Heusler Ru₂MnSi; optB88-vdW; μ_spin(Mn): 2.94 μ_B
C14 TiMn₂; r²SCAN; μ_spin(Mn): 2.88 μ_B
MnWO₄ [#13]; HSE06; μ_spin(Mn): 4.20 μ_B; vs measured: ordered moment 4.5 μB (wolframite, monoclinic P2/c, for Mn, 9 K, neutron diffraction)
La₄Cu₆MnS₁₀ [#2]; SCAN; μ_spin(Mn): 4.33 μ_B